{"compound": "Fe2IrNi2", "space_group": "R-3m", "method": "PBEsol", "remark": "not the ground state", "net spin moment [μ_B/atom]": 1.2}
{"compound": "Co", "space_group": "Fm-3m", "system": "+0.75% uniaxial strain along [111]", "experiment": "unstrained Co (fcc, Fm-3m): saturation moment per atom = 1.7 μB (bulk phase value)", "method": "PBE", "net spin moment [μ_B/atom]": 1.7}
{"compound": "LaSb2FeO6", "space_group": "R3", "system": "at 2.5 gigapascals", "method": "PBE", "net spin moment [μ_B/atom]": 0.5}
{"compound": "brannerite-type manganese metavanadate", "method": "PBEsol+U", "net spin moment [μ_B/atom]": 0.6}
{"compound": "L12 NiPt3", "space_group": "Pm-3m", "system": "-1.2% biaxial strain in the (110) plane", "method": "PBE+rVV10L", "net spin moment [μ_B/atom]": 0.0}
{"compound": "Sr5Mn5O14", "space_group": "P-3m1", "method": "PBE+U", "net spin moment [μ_B/atom]": 0.7}
{"compound": "titanium trifluoride (TiF3)", "space_group": "Pm-3m", "method": "WC", "net spin moment [μ_B/atom]": 0.2}
{"compound": "CoBr2", "system": "sheet", "method": "PBE", "net spin moment [μ_B/atom]": 1.0}
{"compound": "Rb2KVF6", "space_group": "Fm-3m", "system": "-1.2% uniaxial strain along [111]", "method": "PBEsol", "net spin moment [μ_B/atom]": 0.2}
{"compound": "La2MoN2O2", "space_group": "P-6m2", "system": "at 2.5 gigapascals", "method": "PBE+U", "net spin moment [μ_B/atom]": 0.2}
{"compound": "RhCo3", "space_group": "Pm-3m", "method": "PBEsol", "net spin moment [μ_B/atom]": 1.5}
{"compound": "cobalt dioxide (CoO2)", "system": "free-standing 2D crystal, uniaxially strained in-plane by +3.2%, normal to a shortest lattice vector", "method": "WC", "net spin moment [μ_B/atom]": 0.3}
{"compound": "Ni3Pd", "space_group": "Fm-3m", "experiment": "Ni0.75Pd0.25 (alloy, Fm-3m): saturation moment per atom = 0.59 μB", "method": "LDA", "net spin moment [μ_B/atom]": 0.5}
{"compound": "MnCoS", "space_group": "F-43m", "method": "revPBE", "net spin moment [μ_B/atom]": 1.3}
{"compound": "MnFe2Co", "space_group": "P2/m", "method": "r2SCAN", "net spin moment [μ_B/atom]": 2.6}
{"compound": "Fe3CoPtNi", "space_group": "P4mm", "method": "r2SCAN", "net spin moment [μ_B/atom]": 2.0}
{"compound": "Co3Ni3Cd2N2", "space_group": "Pmmm", "system": "+4.5% uniaxial strain along [100], other dimensions held", "method": "PBE", "net spin moment [μ_B/atom]": 0.4}
{"compound": "TlTiOSe", "space_group": "Pmm2", "method": "LDA", "net spin moment [μ_B/atom]": 0.0}
{"compound": "iron(II) bromide (FeBr2)", "space_group": "P-3m1", "system": "keeping the FeCl2 lattice", "method": "PBE", "net spin moment [μ_B/atom]": 1.3}
{"compound": "Mn3NiC", "space_group": "P4/mmm", "method": "PBEsol", "remark": "doubtful", "net spin moment [μ_B/atom]": 0.2}
{"compound": "FeCoO4", "system": "free-standing 2D crystal, biaxial in-plane strain ε = +4%", "method": "r2SCAN", "net spin moment [μ_B/atom]": 0.5}
{"compound": "Mn3Co3Sn2", "space_group": "P-4m2", "method": "LDA", "net spin moment [μ_B/atom]": 1.3}
{"compound": "TaCo4Al", "space_group": "P-3m1", "system": "spins ferromagnetic", "method": "r2SCAN", "net spin moment [μ_B/atom]": 1.0}
{"compound": "FeCoB2", "space_group": "P21/m", "system": "applied [100]–[010] shear of +1.2%", "method": "PBEsol", "net spin moment [μ_B/atom]": 0.3}